Simulation summary

DFT-r2SCAN run on Fe₃Ni₂ (space group I4/mmm), (1 0 7) facet finished: surface formation energy = 2.52 J m-2
DFT-r2SCAN run on Fe₂MnAl (space group I4/mmm), (1 1 2) facet finished: r2SCAN-calculated oxygen adsorption energy ΔE_O = -1.172 eV
r2SCAN+rVV10 run on Ag₁₆Hg₇Sn₈VSe₃₂ (space group P1) (remark: the magnetic order is undecided) finished: magnetic moment per atom = 0.05 μ_B/atom
r2SCAN+rVV10 run on Ta₆Mo (space group C2/m), (0 0 1) facet finished: surface formation energy = 3.15 J m-2
RPA, on RPBE's structures run on rock salt LaBi, (1 0 0) facet, sites: 1 finished: RPA adsorption energy of H = 0.82 eV
r2SCAN+rVV10 run on Pd₃S₂ (space group R32) finished: ρ_calc = 7.52 g/cm3, decomposition energy (negative if stable) = 122 meV/atom, cohesion energy = 4.17 eV per atom, N(EF) = 0.35 per eV per atom
DFT-r2SCAN run on TaReSi (space group Pnma) finished: ρ_calc = 14.45 g/cm3, decomposition energy (negative if stable) = 98 meV/atom, cohesion energy = 7.17 eV per atom, N(EF) = 0.49 per eV per atom
r2SCAN+rVV10 run on CsSCN (space group Pnma), (0 0 1) facet finished: surface formation energy = 0.21 J m-2
DFT-r2SCAN run on Zr8O2N3 (space group C2/m), (100) surface finished: surface formation energy = 1.50 J m-2
the study of a defect (r2SCAN, against HSE06's band edges) run on gamma-Y₂Si₂O₇, Brᵢ finished: ΔHf of the defect at EF = E_VBM + Eg/2 in its most favorable growth limit = 3.79 eV, midgap interstitial formation energy E_form relative to the elemental phase = 2.71 eV
DFT-r2SCAN run on Ni₂InGe (space group P2₁/m) finished: spin polarization P of the electric current (P < 0 for minority spin) = 0.00 %, min. plasma freq. over all directions = 4.93 eV, highest Drude plasma frequency along any direction = 7.23 eV, electron mean free path–resistivity product λρ_0 = 10.6 10⁻¹⁶ Ω m², best-axis ρλ product = 7.4 10⁻¹⁶ Ω m², ρλ along the worst axis = 15.6 10⁻¹⁶ Ω m²
DFT-r2SCAN run on NaAg₇Ga₈O₁₆ (space group P1), (1̄ 1 1) facet (remark: may be polar) finished: surface formation energy = 0.93 J m-2
DFT-r2SCAN run on MnAl₂Si (space group P4₂/mnm), (1 1 1) facet finished: r2SCAN E_ads(CH₄, molecular) = -0.19 eV
r2SCAN+rVV10 run on Er₂CoSn₆ (space group Cmmm) finished: elongation of the equilibrium morphology = 1.09, Wulff shape flatness = 1.01, surface area fraction of the dominant form on the equilibrium crystal shape = 20 %, ⟨γ⟩_Wulff = 1.14 J m-2, formation energy ΔEf for a 5 nm crystallite = -0.226 eV per atom, equilibrium morphology sphericity = 0.96
DFT-r2SCAN run on Sc₃GaO₆ (space group R3̄) finished: elongation of the equilibrium morphology = 1.001, Wulff shape flatness = 1, surface area fraction of the dominant form on the equilibrium crystal shape = 36 %, ⟨γ⟩_Wulff = 1.46 J m-2, formation energy ΔEf for a 5 nm crystallite = -3.271 eV per atom, equilibrium morphology sphericity = 0.93
DFT-r2SCAN run on Zr4O (space group R-3), (10-10) surface finished: surface formation energy = 1.92 J m-2
r2SCAN+U run on RaMo(AsO₄)₂ (space group C2/m) finished: V/N = 15.6 Å³ per atom
DFT-HSE06 run on GaAl₃N₄ (space group Pm) finished: formation energy per atom = -1.27 eV per atom
G₀W₀@HSE06 run on LaSbOSe₂ (space group P2₁/m), start: HSE06 finished: minimum direct G0W0 band gap (HSE06 starting point) = 0.41 eV, minimum direct gap minus fundamental gap (G0W0 on HSE06) = 0.00 eV [measured: LaSbOSe2 (P4/nmm): band gap 1.0 eV (powder, diffuse reflectance)]
r2SCANh run on LaLu₆In₅O₁₈ (space group Cm) finished: calculated smallest direct gap = 3.43 eV, calculated energy gap including spin-orbit interaction = 3.15 eV, ρ_calc = 8.20 g/cm3, decomposition energy (negative if stable) = 75 meV/atom
DFT-r2SCAN run on LaCu₂Ge₂ (space group I4/mmm), (1 0 2) facet finished: work function φ = 3.38 eV
r2SCAN+rVV10 run on Tl₂SiS₃ (space group P1̄) finished: ρ_calc = 5.71 g/cm3, decomposition energy (negative if stable) = -11 meV/atom, cohesion energy = 3.82 eV per atom [measured: density 5.62 g/cm³ (triclinic, calculated from lattice parameters, X-ray)]
DFT-r2SCAN run on Hf₃Ti₂Ge₃ (space group P6₃/mcm), (112̄2) facet finished: work function φ = 3.89 eV
DFT-r2SCAN run on Mg₇Hg₂ (space group P3̄m1), (112̄0) facet finished: r2SCAN E_ads(H₂O, molecular) = -0.65 eV
DFT-HSE06 run on MgCd₄Se₅ (space group P3m1) finished: calculated smallest direct gap = 1.71 eV, calculated energy gap including spin-orbit interaction = 1.58 eV
r2SCAN+rVV10 run on In₃Te₂ (space group R3̄m), Siᵢ finished: single-atom silicon binding energy in the host = -1.67 eV, volume occupied by a single inserted Si atom = 28.9 Å3, difference in total cell magnetic moment (with minus without one interstitial Si atom) = 0.00 μB
r2SCAN+rVV10 run on NaBaCa (space group Imma) finished: K0 = 11 GPa
DFT-r2SCAN run on Ba₄SrO₅ (space group I4/m) finished: formation energy per atom = -2.79 eV per atom
DFT-r2SCAN run on antiperovskite Co₃InN, (1 0 0) facet finished: r2SCAN E_ads(H₂, molecular) = -0.09 eV
DFT-r2SCAN run on LaIn2 (space group Imma) finished: V/N = 28.4 Å³ per atom
DFT-r2SCAN run on Mg4Rh3Zn (space group I4/mmm) finished: ρ_calc = 6.48 g/cm3, decomposition energy (negative if stable) = 15 meV/atom, cohesion energy = 3.53 eV per atom, N(EF) = 0.26 per eV per atom
DFT-r2SCAN run on IrZn₁₅ (space group P6̄m2), (112̄0) facet finished: work function φ = 4.11 eV